Simulation summary

compound & symmetry & system & experimental value & functional & remark & result \\
\hline
rutile-type iron(II) fluoride & - & - & volume 12.17 Å³/atom (diffraction) & PBE & - & volume 13 Å³/atom \\
Bi$_{2}$Y & Cmce, no. 64 & - & - & SevenNet-0 (machine-learned potential) & - & elastic Debye temperature 127.7 K \\
In4PAs3 & Cm & - & - & LDA & - & formation energy -0.2 eV/atom \\
SbPO$_{5}$ & Cc, no. 9 & cell parameters taken from AsPO$_{5}$ & - & HSE06@PBE & - & calculated band gap 3.4 eV \\
MoNbV$_{2}$O$_{8}$ & Cmmm, no. 65 & - & - & PET-OMat-S (machine-learned potential) & doubtful: it relaxed to a cell whose proportions differ from the given one's by over 8%; without LO-TO splitting & highest zone-center phonon frequency 719 cm-1 \\
Ga2TeSe & P-3m1 & - & - & r²SCAN+rVV10 & - & volume 27 Å³/atom \\
tetragonal ordered CdS0.25Se0.25Te0.5 & P-42m & - & - & PBEsol & - & calculated smallest direct gap 0.419 eV \\
rock-salt magnesium selenide & - & -0.75% [110] uniaxial strain & - & PBE & - & energy relative to the unstrained cell 0.381 meV/atom; uniaxial stress, positive in tension -0.781 GPa \\
Li2TaNbO6 & C2/m & +2.4% uniaxial strain along [100] & - & PBEsol & - & lattice constant a 5.158 Å; lattice constant b 9.508 Å; lattice constant c 10.12 Å; density 5.271 g/cm³; mean distance to the nearest neighbour 1.980 Å; shortest distance from Nb to its first shell of neighbours 1.957 Å \\
Ga$_{2}$Mn$_{3}$Lu$_{3}$Si & P$\bar{6}$, no. 174 & -1% (0001) biaxial strain & - & PBEsol & - & strain normal to the (0001) plane 1.184 % \\
Zn$_{2}$SeTe & P3m1, no. 156 & +4.5% [1$\bar{1}$00]/[0001] shear strain & unstrained ZnSe0.5Te0.5 (alloy, F-43m): band gap 2.12 eV & HSE06@PBE & - & calculated band gap 1.3 eV \\
sodium lanthanum titanate (NaLaTi$_{2}$O$_{6}$) & Amm2, no. 38 & +3.6% [010]/[001] shear strain & - & PBE & - & mean electron effective mass 0.83 m_e \\
NbRb$_{3}$O$_{8}$ & I$\bar{4}$2m, no. 121 & -1% (100) biaxial strain & - & r2SCAN & doubtful & hole mass (harmonic mean over directions) 4.383 m_e \\
Co & I4/mmm & - & Co (P63/mmc): shear modulus 76.5 GPa, ordered moment 1.72 μB (for Co, 0 K, neutron diffraction); Co (hcp, P63/mmc): Young's modulus 207 GPa & r²SCAN+rVV10 & doubtful: it relaxed to a cell whose proportions differ from the given one's by over 8% & density of states within about 0.2 eV of the Fermi level 0.959 states/eV per atom; mean Fermi velocity 4.908 10⁵ m/s; spin polarisation near the Fermi level -72.21 %; shear modulus (Hill average) 104.4 GPa; Young's modulus (Hill average) 269.5 GPa; largest spin moment on one atom 1.987 μB \\
cubic strontium fluoride & - & +1.6% (110) biaxial strain & - & r2SCAN & - & calculated smallest direct gap 7.594 eV \\
WSnSe$_{4}$ & P2/m, no. 10 & - & - & rev-vdW-DF2 & - & density 7.136 g/cm³; mean distance to the nearest neighbour 2.580 Å; lattice constant a 5.799 Å; lattice constant b 3.586 Å; lattice constant c 6.929 Å; β of the conventional cell 93.11 ° \\
CdMgS$_{2}$ & P3m1, no. 156 & +4.5% [11$\bar{2}$0] uniaxial strain & - & PBE+D4 & - & energy relative to the unstrained cell 6.461 meV/atom; uniaxial stress, positive in tension 1.970 GPa \\
Pt6AgIn & P4/mmm & -1% biaxial strain in the (110) plane & - & r2SCAN & - & calculated band gap 0.0 eV \\
Al$_{2}$NiCo & P4/mmm, no. 123 & - & - & PBE & - & formation energy -0.6 eV/atom \\
AgNi2Al & F-43m & - & - & LAK & - & calculated band gap 0.0 eV \\
AlInSc$_{2}$N$_{4}$ & P2/m, no. 10 & -0.5% (001) biaxial strain & - & HSE06 & - & calculated band gap 2.6 eV \\
NbScSe$_{6}$ & - & atomically thin sheet, cell parameters taken from LuNbSe$_{6}$ & - & PBEsol & - & mean distance to the nearest neighbour 2.555 Å; height between the outermost atoms 6.428 Å; mean distance from the Sc site to its 8 nearest neighbours 2.757 Å \\
CsFe2F5 & C2/c & - & - & PBE+U & - & net magnetic moment 0.0 μB/atom \\
MnTe & Cmcm & -1.2% uniaxial strain along [010] & - & rev-vdW-DF2 & - & net magnetic moment 0.0 μB/atom \\
VLi$_{2}$S$_{2}$ & P$\bar{4}$m2, no. 115 & - & - & PBE & - & formation energy -0.9 eV/atom \\
Co$_{6}$NbTi & P4/mmm, no. 123 & +2% strain along [001], no Poisson relaxation & - & PBEsol & - & density of states within about 0.2 eV of the Fermi level 1.150 states/eV per atom; uniaxial stress, positive in tension 6.794 GPa \\
B1 lithium fluoride & - & at 20 GPa & - & PBEsol & doubtful & hole mass (harmonic mean over directions) 2.136 m_e \\
Na$_{5}$RbS$_{6}$ & Amm2, no. 38 & +3% (010) biaxial strain & - & HSE06 & - & calculated band gap 1.9 eV \\
wurtzite beryllium oxide & - & -0.5% (0001) biaxial strain & unstrained BeO (P63mc): band gap 10.6 eV & GW (G₀W₀@PBEsol) & - & calculated band gap 10.5 eV \\
silver plumbite (Ag$_{2}$PbO$_{2}$) & C2/c, no. 15 & +1.5% (001) biaxial strain & unstrained Ag2PbO2 (C2/c): volume 17.34 Å³/atom (diffraction) & PBE & - & volume 19 Å³/atom \\
Cu2ScGaO4 & P-3m1 & - & - & r2SCAN & - & mean electron effective mass 0.49 m_e \\
WTiC$_{2}$ & P4/mmm, no. 123 & - & - & PBEsol & - & elastic Debye temperature 716.6 K \\